DFT results

DFT-r2SCAN predicts that rhombohedral La2RhZn16 (R3m) has a K_0 of 90 GPa. DFT-r2SCAN predicts that scheelite-type ScVO4 (I41/a) has a K_0 of 174 GPa. In the lab, ScVO4 (zircon, I41/amd) shows a bulk modulus of 178 GPa (300 K, high-pressure powder XRD). DFT-r2SCAN gives tetragonal Ca4ZnO5 (I4) a K_0 of 116 GPa. DFT-r2SCAN predicts that tetragonal BaMn2P2 (I4/mmm) has a K_0 of 55 GPa. DFT-r2SCAN predicts that KTmO2 (R-3m) has a K_0 of 96 GPa. DFT-r2SCAN predicts that monoclinic Y6As5S (C2/m) has a K_0 of 84 GPa. DFT-r2SCAN gives monoclinic Bi2MgO4 (C2/m) a K_0 of 59 GPa. r2SCAN+rVV10 gives pyrochlore Y2Hf2O7 a K_0 of 186 GPa. DFT-PBEsol gives tetragonal YNbSi (P4/nmm) a K_0 of 110 GPa. DFT-r2SCAN gives tetragonal NdMg4Ga2 (P42/mnm) a K_0 of 53 GPa. r2SCAN+U predicts that Li2Mn3P9O28 (P-1) has a K_0 of 91 GPa. r2SCAN+rVV10 gives orthorhombic Y3Ag4Ge4 (Immm) a K_0 of 99 GPa. DFT-r2SCAN gives Gd2S3-type Y2O3 a K_0 of 156 GPa. In experiments on Y2O3 (Ia-3), the bulk modulus is 145 GPa. DFT-r2SCAN gives rhombohedral La2SeF4 (R-3m) a K_0 of 99 GPa. DFT-r2SCAN predicts that monoclinic ordered Hg0.4Cd0.4Zn0.2Te (C2) has a K_0 of 42 GPa. DFT-PBEsol gives cubic Ho6ErS8 (Fm-3m) a K_0 of 93 GPa. r2SCAN+U gives orthorhombic Co2FeO4 (Imma) a K_0 of 186 GPa. r2SCAN+rVV10 gives monoclinic Ba2NdAlO5 (P21) a K_0 of 69 GPa. DFT-r2SCAN predicts that orthorhombic NbSb (Cmcm) has a K_0 of 136 GPa. DFT-r2SCAN predicts that Sc5TiN6 (C2/m) has a K_0 of 227 GPa. DFT-r2SCAN gives rhombohedral La2IrCu3 (R-3m) a K_0 of 104 GPa. DFT-r2SCAN predicts that hexagonal Zn2TiON2 (P63mc) has a K_0 of 164 GPa. DFT-r2SCAN predicts that half-Heusler TiPdSn has a K_0 of 132 GPa. r2SCAN+rVV10 predicts that orthorhombic Ni2RhS4 (Imma) has a K_0 of 114 GPa. DFT-r2SCAN gives monoclinic Nb6C5 a K_0 of 248 GPa. r2SCAN+rVV10 predicts that monoclinic HgGeSe (P21/m) has a K_0 of 29 GPa. DFT-r2SCAN gives orthorhombic Ho4BS3 (Cmmm) a K_0 of 96 GPa. DFT-r2SCAN gives cubic Tb3GaC (Pm-3m) a K_0 of 82 GPa. DFT-r2SCAN gives triclinic V2Si2O7 (P-1) a K_0 of 176 GPa. DFT-r2SCAN predicts that Cu2HfGa (P63/mmc) has a K_0 of 148 GPa. r2SCAN+rVV10 gives rhombohedral SbSiTe3 (R-3) a K_0 of 25 GPa. DFT-r2SCAN gives tetragonal Sc3Mg2Pd3 (P4/mmm) a K_0 of 80 GPa.